monoclinic ordered MgHf0.5Ti0.5N2 (P2/m) by DFT (LDA) → atomic volume 10.1 Å³/atom
orthorhombic K2AuBrCl3 (Amm2) by hybrid DFT (HSE06) → S-wave velocity of the polycrystalline material 1.357 km/s, Debye characteristic temperature from elastic data 141.9 K
tetragonal TiVW2 (P4/mmm) by DFT (r2SCAN) → product of resistivity and electron mean free path in the ab plane 4.638 10⁻¹⁶ Ω m², product of resistivity and electron mean free path along the c direction 6.008 10⁻¹⁶ Ω m²
tetragonal ordered KCsS0.5Se0.5 (P4mm) by vdW-DF-cx → average electron effective mass 0.35 m_e
tetragonal Cu2TlAlTe4 (I-42m) by DFT (PBEsol) → modulus of rigidity (Hill average) 20.36 GPa, Young's modulus (Voigt–Reuss–Hill average) 53.92 GPa, elastic modulus C11 67.73 GPa, elastic modulus C12 41.55 GPa, elastic modulus C13 43.18 GPa, elastic modulus C33 69.05 GPa
trigonal BaIr2O6 (P-31m) by PET-OMat-S (machine-learned potential) → elastic modulus C44 31.79 GPa, VRH Poisson's ratio 0.328, longitudinal sound velocity vl (polycrystalline) 4.295 km/s, S-wave velocity of the polycrystalline material 2.171 km/s, Debye characteristic temperature from elastic data 289.3 K
Ca6SSe3Te2 (C2/m) by DFT (PBEsol) → atomic volume 26.7 Å³/atom
monoclinic SrPbMgO2ICl (Cm), lattice parameters set to SrPbCdO2ICl values by DFT (PBEsol) → lowest optical-branch frequency at the BZ center (negative for an imaginary mode) 52.51 cm-1
orthorhombic SrTiSi2O7 (Cmcm), +1.5% uniaxial deformation along [001] by MS1 → atomic volume 12.8 Å³/atom
tetragonal TaAgCu2 (I4/mmm), lattice parameters set to TaRuCu2 values by PBEsol+SOC → near-Fermi-level density of states (DOS, window half-width ≈ 0.2 eV) 0.891 states/eV per atom, average Fermi velocity 2.759 10⁵ m/s
trigonal MgMoTeO6 (magnesium telluromolybdate) (P312) by DFT (r2SCAN) (remark: without LO-TO splitting) → highest-frequency Γ mode without LO–TO splitting 714 cm-1
hexagonal Cd2MnO3 (P63mc) by DFT (PBEsol) (remark: not the ground state) → Debye characteristic temperature from elastic data 232.1 K
rhombohedral SrNiAuAg (R3m) by DFT (PBEsol) → near-Fermi-level density of states (DOS, window half-width ≈ 0.2 eV) 0.501 states/eV per atom, average Fermi velocity 5.460 10⁵ m/s, modulus of rigidity (Hill average) 23.36 GPa, Young's modulus (Voigt–Reuss–Hill average) 61.63 GPa, elastic modulus C11 122.3 GPa, elastic modulus C12 51.21 GPa
tetragonal SrMg2H6 (P4/mmm), at p = 16 GPa by DFT (PBEsol) (remark: without LO-TO splitting) → highest-frequency Γ mode without LO–TO splitting 2323 cm-1
gamma-TaNO by DFT (PBEsol) → lowest optical-branch frequency at the BZ center (negative for an imaginary mode) 69.62 cm-1, lattice thermal conductivity (κxx + κyy + κzz)/3 at room temperature 7.969 W m⁻¹ K⁻¹, average κL at room temperature (isotopically pure) 7.971 W m⁻¹ K⁻¹
rhombohedral C (carbon) (R-3m) by r2SCAN+rVV10 → atomic volume 8.9 Å³/atom; vs expt.: C (Fd-3m): volume = 5.67 Å³/atom (diffraction)
cubic V3Cr (Fm-3m) by DFT (PBEsol) → near-Fermi-level density of states (DOS, window half-width ≈ 0.2 eV) 1.405 states/eV per atom, average Fermi velocity 4.013 10⁵ m/s
tetragonal Zr2Cu3 (P4/nmm) by DFT (r2SCAN) → formation energy -0.13 eV per atom
tetragonal Al2GeSe (I-42d) by DFT (PBEsol) → lowest optical-branch frequency at the BZ center (negative for an imaginary mode) 79.06 cm-1, lattice thermal conductivity (κxx + κyy + κzz)/3 at room temperature 19.48 W m⁻¹ K⁻¹, lattice thermal conductivity κ⊥ (normal to c) at room temperature 19.81 W m⁻¹ K⁻¹, κL along the c axis at room temperature 18.82 W m⁻¹ K⁻¹, average κL at room temperature (isotopically pure) 20.40 W m⁻¹ K⁻¹
Zn7Rh2 (P-31m) by r2SCAN+SOC → atomic volume 13.9 Å³/atom
Ca4Zn2SbAsBi2 (Cm) by PET-MAD-S 1.6 (machine-learned potential) → formation energy -0.93 eV per atom
monoclinic Ge2BiGaTe5 (Cm), lattice parameters set to Ge2BiSbTe5 values by DFT (PBEsol) (remark: doubtful: differences from other cells or methods may come from unequal k-meshes, smearings or other settings; without LO-TO splitting) → highest-frequency Γ mode without LO–TO splitting 181 cm-1
cubic MoAl (Fd-3m) by PBEsol+DMFT → largest paramagnetic-state d-shell local moment at long times 0.000 μB, largest unscreened (instantaneous) d-shell local moment 1.726 μB, quasiparticle mass renormalisation 1.089
Na2YScTe4 (P2/m) by PBEsol+D3(BJ)-ATM → S-wave velocity of the polycrystalline material 2.141 km/s, Debye characteristic temperature from elastic data 233.5 K